compound	space group	experiment	functional	remark	result
rhombohedral Sr₂CaB₆O₁₂	R3̄	-	MACE-MPA-0 (machine-learned potential)	without LO-TO splitting	highest zone-center phonon frequency 1486 cm⁻¹
cubic cesium lead bromide	Pm3̄m	CsPbBr3 (Pnma): hole mass = 0.24 m_e (single crystal, angle-resolved photoelectron spectroscopy)	WC	-	hole mass (harmonic mean over directions) 0.134 m_e